DFT results

According to MACE-MPA-0 (machine-learned potential), Cr$_{3}$Ga [Pm-3n] has an atomic volume of 12.3 A^3/atom. Measurements on it find a volume of 12.58 Å³/atom (diffraction).

At the DFT (PBEsol) level, La$_{2}$YAl$_{3}$O$_{9}$ [Cmmm] (biaxially strained by +2.4% in the (001) plane) shows an atomic volume of 10.8 A^3/atom.

At the PBE+D3(BJ) level, anti-Ruddlesden-Popper Ba4Sb2O [I4/mmm] (-1.5% uniaxial strain along [110]) shows an atomic volume of 35.2 A^3/atom. When unstrained Ba4Sb2O (I4/mmm) is measured, the volume is 33.55 Å³/atom (diffraction).

According to DFT (PBEsol), Sn$_{2}$TiN$_{2}$O [I4/mmm] has an atomic volume of 13.3 A^3/atom.

At the GFN1-xTB (tight binding) level, ordered NbMoS$_{0.5}$Se$_{3.5}$ [P3m1] (biaxially strained by -1% in the (0001) plane) shows an atomic volume of 18.1 A^3/atom.

At the DFT (PBE) level, ferroelectric orthorhombic ZrO$_{2}$ (biaxially strained by -2.4% in the (100) plane) shows an atomic volume of 11.2 A^3/atom. In the lab, unstrained ZrO2 (Pca21) shows a volume of 11.28 Å³/atom (diffraction).

At the DFT (PBEsol) level, ordered CdS$_{0.5}$Se$_{0.5}$ [P3m1] (P3m1 configuration, 17% heteroatomic pairs) shows an atomic volume of 26.3 A^3/atom.

According to DFT (PBE), MgCd7O8 [Pm] has an atomic volume of 16.6 A^3/atom.

At the DFT (PBEsol) level, Co$_{3}$Ir$_{2}$Si$_{10}$ [R-3m] (biaxially strained by -0.8% in the (010) plane) shows an atomic volume of 13.4 A^3/atom.

At the DFT (PBEsol) level, TiVMnRu [P4mm] shows an atomic volume of 12.8 A^3/atom.

At the MACE-MPA-0 (machine-learned potential) level, ordered Sr$_{0.5}$Ca$_{0.5}$RuO$_{3}$ [I-42m] (biaxially strained by -1.6% in the (001) plane) shows an atomic volume of 12.0 A^3/atom.

According to SevenNet-l3i5+D3(BJ) (machine-learned potential), h-ScN [P6$_{3}$/mmc] has an atomic volume of 13.2 A^3/atom. When ScN (Fm-3m) is measured, the volume is 11.39 Å³/atom (diffraction).

At the DFT (PBE) level, In2AlN3 [Imm2] shows an atomic volume of 14.2 A^3/atom.

At the PET-OMAD-S (machine-learned potential) level, CsS$_{2}$ [I4/mmm] shows an atomic volume of 33.4 A^3/atom.

According to SevenNet-0+D3(BJ) (machine-learned potential), Mg5S4Se [Imm2] has an atomic volume of 22.9 A^3/atom.

At the MACE-MPA-0+D3(BJ) (machine-learned potential) level, cubic K$_{2}$SnCl$_{6}$ shows an atomic volume of 27.3 A^3/atom. Experiment gives it a volume of 27.45 Å³/atom (diffraction).

At the r2SCAN meta-GGA level, BaSrZrSnO$_{6}$ [F-43m] shows an atomic volume of 14.1 A^3/atom.

At the PET-OMAD-S (machine-learned potential) level, NiAgCu [I4mm] (at 3 GPa) shows an atomic volume of 12.5 A^3/atom.

At the PET-MAD-S 1.6+D3(BJ) (machine-learned potential) level, NaLuS$_{2}$ [R-3m] shows an atomic volume of 21.1 A^3/atom. In the lab, NaLuS2 (R-3m) shows a volume of 21.69 Å³/atom (300 K, diffraction).

According to PET-OMat-S (machine-learned potential), Ni$_{3}$Ag$_{3}$Al$_{2}$ [Pmm2] has an atomic volume of 14.1 A^3/atom.

According to DFT (PBE), ScAuTi$_{2}$O$_{6}$ [I-42m] has an atomic volume of 11.1 A^3/atom.

At the DFT (PBE) level, TiRuO$_{4}$ [P-42$_{1}$m] (+1% axial strain in the [001] direction) shows an atomic volume of 10.7 A^3/atom.

At the DFT (PBE) level, Mo$_{2}$S$_{3}$ [P2$_{1}$/m] (biaxially strained by -1.2% in the (100) plane) shows an atomic volume of 16.4 A^3/atom. In experiments on unstrained Mo2S3 (P21/m), the volume is 16.48 Å³/atom (diffraction).

At the MACE-MPA-0 (machine-learned potential) level, BaPd2PSb [P4mm] shows an atomic volume of 23.6 A^3/atom.

At the PET-OMat-S (machine-learned potential) level, YSc$_{2}$In$_{2}$N$_{5}$ [R3m] shows an atomic volume of 12.8 A^3/atom.

According to PBE+D3(BJ), ordered In$_{2}$S$_{1.5}$Te$_{1.5}$ [Cm] has an atomic volume of 26.8 A^3/atom.

According to DFT (PBE), Ru [Fm-3m] has an atomic volume of 13.8 A^3/atom. Experiment gives Ru (P63/mmc) a volume of 13.55 Å³/atom (diffraction).

According to DFT (PBEsol), Sr$_{2}$RuNbO$_{6}$ [I4/m] has an atomic volume of 12.4 A^3/atom.

According to r2SCAN meta-GGA, Sr2TiNbO6 [P4/mmm] (-1.5% biaxial strain in the (001) plane) has an atomic volume of 12.3 A^3/atom.

According to DFT (PBEsol), NbW [P3m1] has an atomic volume of 17.0 A^3/atom.

According to DFT-LDA, MgHgCl4 [P-4m2] (at 1 GPa) has an atomic volume of 22.1 A^3/atom.

According to PET-MAD-S 1.6 (machine-learned potential), ordered Ge$_{0.5}$Sn$_{0.5}$O$_{2}$ [P2$_{1}$/c] (biaxially strained by +0.8% in the (001) plane) has an atomic volume of 10.7 A^3/atom.